DFT results

trigonal Ge3S2Te4 (space group P3m1), pressurized to 1 GPa by r2SCAN+rVV10 → computed energy gap 0.0 eV
triclinic Al2TeSe2 (space group P1) by r²SCAN → computed smallest direct gap 2.645 eV
orthorhombic AlCo3Rh3Ta (space group Amm2) by MACE-MPA-0 (machine-learned potential) (remark: without LO-TO splitting) → highest phonon wavenumber at q = 0 (without LO–TO splitting) 300 cm-1
rhombohedral Cd7S5SeTe (space group R3m), pressurized to 4.5 GPa by r²SCAN → unit-cell edge length a 3.869 Å, unit-cell parameter c 66.92 Å, theoretical density 6.626 g/cc, nearest-neighbor distance averaged over all atoms 2.717 Å, d_min(Cd–first shell) 2.685 Å, maximum first-shell Cd–neighbour separation r_max 2.941 Å
Y3ScIn4 (space group Im-3m), on the lattice of Y3ScAl4 by HSE → computed energy gap 0.0 eV
monoclinic NbSI2 (space group C2), lattice parameters set to NbSBr2 values by HSE06+D3 → computed smallest direct gap 1.727 eV
monoclinic NbBiCa2O6 (space group C2/m), uniaxially strained by -3% along [010], zero transverse strain by SevenNet-0 (machine-learned potential) → strain energy Es 8.352 meV/atom, tension-positive uniaxial stress -6.301 GPa
cubic InFeRuTa (space group F-43m) by N12 (remark: without LO-TO splitting) → highest phonon wavenumber at q = 0 (without LO–TO splitting) 240 cm-1
trigonal W3Ta2C2N3 (space group P3m1) by LDA (remark: doubtful: it includes the strain energy of another functional's geometry) → enthalpy of formation -0.8 eV/atom
cubic Fe2MnSi (space group Fm-3m), +3% biaxial strain parallel to (001) by HSE → density of electronic states g(E) within roughly 0.2 eV on either side of the Fermi level 0.401 states/eV per atom, spin polarisation near the Fermi level -26.83 %, maximum site-projected spin moment 3.220 μ_B
KGdTe2 (space group R-3m) by GGA-PBEsol → c44 19.54 GPa, maximum site-projected spin moment 6.926 μ_B, VRH Poisson's ratio 0.251, isotropic aggregate VP 3.107 km/s, shear sound speed (polycrystalline) 1.791 km/s, elastic Debye temperature θD 181.2 K
MgPb3TeS2Se (space group P1), at 1.5 GPa by mBEEF → computed smallest direct gap 1.383 eV
monoclinic HfIn2Br2I4 (space group C2/m), -1.5% biaxial strain parallel to (100) by HSE → atomic volume 39 Å3/atom
rhombohedral TaNb3C3 (space group R3m) by MACE-MPA-0 (machine-learned potential) → enthalpy of formation -0.6 eV/atom
HfTiVTa2C5 (space group Pm) by GGA-PBEsol → atomic volume 11 Å3/atom
tetragonal WTa2Ge2 (space group P4/mbm), +3% biaxial strain parallel to (001) by r²SCAN → lattice strain perpendicular to the (001) planes -3.164 %
tetragonal Ni5Fe2Cr (space group I4/mmm), -3% biaxial strain parallel to (001) by SCAN+rVV10 → computed energy gap 0.0 eV
CaNi2Al (space group P4/mmm) by SevenNet-l3i5 (machine-learned potential) → Hill-averaged shear modulus GH 38.75 GPa, Hill-averaged Young's modulus 101.4 GPa, c11 112.7 GPa, c12 73.98 GPa, c13 66.19 GPa, c33 163.7 GPa
orthorhombic C2H6Cl5TaSe (space group Cmc2_1) by SevenNet-0+D3(BJ) (machine-learned potential) → enthalpy of formation -0.8 eV/atom
BaTiAs2 (space group P63/mmc) by r²SCAN → atomic volume 25 Å3/atom
trigonal Hg3Be3SeTe5 (space group P3m1), uniaxially strained by +2% along [0001], zero transverse strain by HSE → computed energy gap 0.2 eV
cubic RhAgRb2F6 (space group Fm-3m) by r²SCAN → enthalpy of formation -2.3 eV/atom
rhombohedral SnCdBr6 (space group R-3) by vdW-DF-cx → average electron effective mass 0.22 mₑ
ZrTaN2 (space group Pmma) by WC → density of electronic states g(E) within roughly 0.2 eV on either side of the Fermi level 0.406 states/eV per atom
NbVSe4 (space group Pm), on the lattice of NbMoSe4 by r2SCAN+D3(BJ) → nearest-neighbor distance averaged over all atoms 2.528 Å, avg. NN distance at the V site (6 neighbors) 2.520 Å
rhombohedral Ga4CdP4S (space group R3m), -0.75% biaxial strain parallel to (10-10) by HSE → computed energy gap 2.4 eV
monoclinic BiAu3S4 (space group C2/m) by r²SCAN → density of electronic states g(E) within roughly 0.2 eV on either side of the Fermi level 0.162 states/eV per atom
tetragonal Hg2LiMg3 (space group P4/mmm) by PBEsol+D3(BJ) → density of electronic states g(E) within roughly 0.2 eV on either side of the Fermi level 0.263 states/eV per atom
orthorhombic digallium pentatelluride (Ga2Te5) (space group Cmc2_1) by HSE → computed energy gap 1.2 eV; vs measured: Ga2Te5 (I4/m): smallest direct gap 1.36 eV (film, optical absorption corrected for scattering)
Ta2NbW2Si4 (space group C2/m) by r²SCAN → mean distance between the Si site and its first-shell neighbors 2.848 Å
Cs3RhF6 (space group R-3) by AM05 → computed smallest direct gap 2.100 eV
monoclinic C4H4FN3O (space group P2_1/c) by DD-r2SCANH → computed smallest direct gap 6.419 eV